Mn3Si4 in I4/mmm; HSEsol; net spin moment: 0.12 Bohr magnetons per atom
Pt2S2SeTe in Cm, monoclinic, neutral S antisite on the Pt site (S_Pt) (next to 3 S, 1 Se and 2 Te), 36-atom cell, from the pure elements; LDA (remark: doubtful: it includes the strain energy of another functional's geometry); E_form: 1.69 eV
KNaTiF6 in P312, trigonal, neutral interstitial Cu atom (Cu_i), 27-atom cell; LAK; net spin magnetisation per cell: 1 μB; maximum site-projected spin moment: 0.463 μB
MoCr4Pt in F-43m, cubic, W on the Cr site (W_Cr), 1 in 16; LAK (remark: doubtful: it includes the strain energy of another functional's geometry); substitution energy E_sub: -0.09 eV
CaIn2O4 in Cmcm, orthorhombic; PBEsol; ΔEf: -2.05 eV per atom
Ga3B5In4P8As4 in C2, monoclinic; HSE06; calculated electronic band gap: 0.97 eV
MnFe4Ni in Amm2, orthorhombic, (0 1 0) slab, 7.1 Å film; PBEsol; mean density of states in a window of roughly ±0.2 eV centred on EF: 1.313 states/eV per atom; spin polarization around the Fermi energy: -21.61 %; maximum site-projected spin moment: 3.754 μB
Pt in Fm-3m, cubic; MS1; mean density of states in a window of roughly ±0.4 eV centred on EF: 1.438 states/eV per atom
Ba2PN3 in P-1, (001) surface, 18.8 Å film; r2SCAN; E_surf: 0.86 J/m²
PtNiCu2Al6 in Cm; PET-OMat-S (machine-learned potential); incompressibility: 120 GPa
U3Si in I4/mcm, tetragonal; PBEsol; mean atomic volume: 18.4 Å³ per atom; vs lab value: volume 19.77 Å³/atom (diffraction)
Hg2SiTe4 in I-42m, tetragonal, neutral vacancy on the Hg sublattice (V_Hg), 35-atom cell, from the pure elements; AM05 (remark: doubtful: it includes the strain energy of another functional's geometry); E_form: 1.66 eV